DFT results

According to PBE, tetragonal CaSnTi2O6 (space group P4/mmm) has a calculated smallest direct gap of 1.730 eV.
At the GFN1-xTB (tight binding) level, fluorite-type CoSi2 ((001) biaxial strain, ε = -4.5%) (remark: without LO-TO splitting) shows a top optical phonon of 378 cm-1.
Experiment gives Ni (Fm-3m) an ordered moment of 0.62 μB (for Ni, neutron scattering). According to PBEsol, cubic Ni (space group Im-3m) has a density of states within about 0.2 eV of the Fermi level of 1.685 states/eV per atom, a mean Fermi velocity of 2.679 10⁵ m/s, a spin polarisation near the Fermi level of -57.34 % and a largest spin moment on one atom of 0.549 μB.
At the PBEsol level, orthorhombic NbCoCu (space group Imma) ((001) biaxial strain, ε = +1.6%) shows a density of states within about 0.2 eV of the Fermi level of 1.289 states/eV per atom, a spin polarisation near the Fermi level of 5.51 %, a largest spin moment on one atom of 0.256 μB, an energy relative to the unstrained cell of 5.976 meV/atom and a mean in-plane stress, positive in tension of 4.581 GPa.
According to PBEsol, orthorhombic Ca2Cu (space group Pnma) (+3.6% uniaxial strain parallel to [100]) (remark: doubtful) has a mean transverse strain of -1.067 %.
According to r2SCAN+rVV10, tetragonal K2NiCl4 (space group P4/mmm) has a volume of 27.5 Å³/atom.
At the PBEsol level, tetragonal RhCuAl4 (space group P4/mmm) shows a density of 4.644 g/cm³, a mean distance to the nearest neighbour of 2.521 Å, a lattice constant a of 4.246 Å, a lattice constant c of 5.441 Å and a mean distance from the Rh site to its 10 nearest neighbours of 2.561 Å.
Experiment gives LaFeO3 (Pnma) a volume of 12.14 Å³/atom (275 K, diffraction). At the PET-OMat-S (machine-learned potential) level, cubic LaFeO3 (space group Pm-3m) shows a volume of 12.4 Å³/atom.
At the rev-vdW-DF2 level, hexagonal WReS2Te2 (space group P-6m2) shows a lowest optical phonon at the zone centre (negative if imaginary) of 15.19 cm⁻¹.
As measured, VO2 (P42/mnm) has a volume of 9.77 Å³/atom (diffraction). At the LDA level, rutile VO2 (space group P42/mnm) (remark: doubtful) shows a volume of 9.4 Å³/atom.
According to r2SCAN, orthorhombic YSc5N6 (space group Pmmm) ((001) biaxial strain, ε = -2%) has a volume of 11.7 Å³/atom.
According to PET-OMat-S (machine-learned potential), tetragonal CuZn2AlSe4 (space group I-42m) (remark: without LO-TO splitting) has a top optical phonon of 336 cm-1.
At the r2SCAN level, trigonal Cu2GaInO4 (space group P-3m1) shows a volume of 12.3 Å³/atom.
According to SCAN, WTiSi2 (space group P-6m2) has a density of states within about 0.2 eV of the Fermi level of 0.395 states/eV per atom and a mean Fermi velocity of 4.774 10⁵ m/s.
According to GFN1-xTB (tight binding), trigonal ordered ZrS0.5Se1.5 (space group P-3m1) (ordered P-3m1 structure with 12% unlike-atom pairs) (remark: doubtful: it relaxed to a cell whose proportions differ from the given one's by over 8%) has a volume of 23.8 Å³/atom.
At the vdW-DF-cx level, trigonal Cu2PbSnS5 (space group P3m1) shows a volume of 19.2 Å³/atom.
According to PET-OMAD-S (machine-learned potential), cubic WO3 (space group Pm-3m) has a shear modulus (Hill average) of 125.0 GPa, a Young's modulus (Hill average) of 318.3 GPa, an elastic constant C11 of 614.2 GPa, an elastic constant C12 of 43.82 GPa and an elastic constant C44 of 66.56 GPa.
According to PBE0@PBE, a two-dimensional crystal of In4Ga2Se5S (under an in-plane biaxial strain of +0.75%) (remark: doubtful) has an electron affinity of 3.73 eV.
According to PET-MAD-S 1.6 (machine-learned potential), tetragonal Cs2AgScCl6 (space group P4/mmm) has an energy of formation of -2.05 eV/atom.
At the PBE level, BaCaHf2O6 (space group P4/mmm) (remark: doubtful) shows a mean distance to the nearest neighbour of 2.231 Å, a lattice constant c of 8.300 Å and a mean distance from the Hf site to its 6 nearest neighbours of 2.076 Å.
At the rigid-ion Morse (force field) level, ZrO2 (space group P42/nmc) (+1% uniaxial strain along [110], other dimensions held) (remark: doubtful) shows an energy relative to the unstrained cell of 2.270 meV/atom and a uniaxial stress, positive in tension of 6.559 GPa.
According to MACE-MPA-0 (machine-learned potential), Na2SnCSiO7 (space group P21/m) has an energy of formation of -2.13 eV/atom.
According to PBEsol, tetragonal Hg2Cd2O3Te (space group P4/mmm) has a volume of 18.1 Å³/atom.
At the LDA level, orthorhombic ordered MnGa0.5Al0.5 (space group Pmmm) (ferromagnetically ordered) shows a net moment of 1.16 μB/atom.